Formula  Symmetry  System  Theory  Remark  Result  measured
Ba<sub>2</sub>SrNiP<sub>3</sub>  Cmce, no. 64  -  DFT-PBE  -  net spin moment 0.00 μ_B/atom  -
AlMoCo<sub>4</sub>  F-43m, no. 216  -  DFT-PBEsol  -  density ρ 8.606 g/cm3; mean NN distance 2.428 angstrom; cell parameter a 6.517 angstrom; average Al-site bond length (16 nearest neighbors) 2.731 angstrom  -
CoAuSb4  C2/m  -  DFT-PBE  -  density of electronic states g(E) within roughly 0.2 eV on either side of the Fermi level 0.578 states/eV per atom  -
AlScO<sub>3</sub>  P3m1, no. 156  -  MACE-MPA-0 (machine-learned potential)  -  volume per atom 11.7 A^3/atom  AlScO3 (Pnma): volume = 9.30 Å³/atom (293 K, diffraction)
In<sub>2</sub>TeS  Fmmm, no. 69  at 4 GPa  PET-MAD-S 1.6 (machine-learned potential)  -  volume per atom 26.0 A^3/atom  -
Pb<sub>2</sub>GeSiO<sub>8</sub>  Pm, no. 6  -  DFT-PBEsol  doubtful: the gap is so narrow that the bands may be inverted  m<sub>e</sub>* 0.50 m₀  -
AlSb  F-43m  at 0.5 GPa  HSE06+D3(BJ)  -  calculated electronic band gap 1.87 eV  AlSb (sphalerite, F-43m) at ambient pressure: band gap = 1.58 eV (300 K, indirect)
zinc-blende cadmium sulfide  F-43m, no. 216  +1.5% biaxial strain in the (111) plane, other dimensions held  PBEsol0  -  calculated minimum direct band gap 2.567 eV  unstrained CdS (zincblende, F-43m): band gap = 2.53 eV (0 K, direct)
Sc<sub>2</sub>In<sub>2</sub>GaN<sub>5</sub>  Cm, no. 8  +4.5% shear strain between [100] and [010]  DFT (r2SCAN)  -  mean NN distance 2.166 angstrom; shortest Sc–neighbor distance in the first coordination shell 2.179 angstrom; d<sub>max</sub> from Sc to its first coordination shell 2.340 angstrom  -
trigonal tellurium  -  -  DFT (r2SCAN)  -  volume per atom 35.9 A^3/atom  volume = 33.77 Å³/atom (diffraction)
NaAs  F-43m, no. 216  -  DFT-PBEsol  -  volume per atom 33.7 A^3/atom  -
Ga2TeS  R-3m  +1% biaxial strain in the (10-10) plane, other dimensions held  revTPSS  -  density of electronic states g(E) within roughly 0.2 eV on either side of the Fermi level 0.450 states/eV per atom; average electron speed at the Fermi level 8.032 10⁵ m/s  -
WMo  Cmmm, no. 65  -  PBEsol+SOC  -  density of electronic states g(E) within roughly 0.2 eV on either side of the Fermi level 0.531 states/eV per atom; average electron speed at the Fermi level 7.460 10⁵ m/s  -
MgZn3O4  Cm  -  DFT-PBE  doubtful: it includes the strain energy of another functional's geometry  formation enthalpy -1.70 eV/atom  -
palladium  Fm-3m, no. 225  -  WC+SOC  -  electronic density of states at the Fermi level N(E<sub>F</sub>) 2.512 states/eV per atom; average electron speed at the Fermi level 2.505 10⁵ m/s  -
gadolinium scandate  P3m1, no. 156  -  MACE-MPA-0 (machine-learned potential)  -  stiffness matrix element C11 222.0 GPa; stiffness matrix element C12 142.7 GPa; stiffness matrix element C13 92.61 GPa; stiffness matrix element C33 161.9 GPa; stiffness matrix element C44 70.04 GPa  -
Li5PS4Cl2  Amm2  -1.5% uniaxial strain along [010]  DFT-PBE  -  calculated minimum direct band gap 2.718 eV  -
ZrPtS<sub>4</sub>  -  two-dimensional structure, -2% uniaxial strain in its plane, at right angles to a shortest lattice vector  HSE06@PBE  -  calculated minimum direct band gap 1.920 eV  -
Nb<sub>2</sub>WVO<sub>8</sub>  C2/m, no. 12  -  DFT-PBEsol  not the ground state  net spin moment 0.18 μ_B/atom  -
PtCu<sub>6</sub>  R-3m, no. 166  -  GFN1-xTB (tight binding)  -  lowest zone-centre optic mode frequency (negative when imaginary) 26.89 cm⁻¹  -
h-boron nitride  -  -  hybrid DFT (HSE06)  -  calculated minimum direct band gap 4.804 eV  BN (hexagonal (h-BN), P63/mmc): smallest direct gap = 6.4 eV (film, 300 K, photocurrent spectroscopy)
rhombohedral Fe₄MgNiO₈  #160  at 3 GPa  DFT-PBE  -  ΔV/V -1.833 %  -
Ca<sub>2</sub>BiH  P-6m2, no. 187  at 6 GPa  LAK  -  hole eff. mass (directional harmonic avg.) 0.927 m₀  -
Li<sub>2</sub>VTaO<sub>6</sub>  R3, no. 146  -  DFT-PBEsol  doubtful: it includes the strain energy of another functional's geometry  formation enthalpy -2.55 eV/atom  -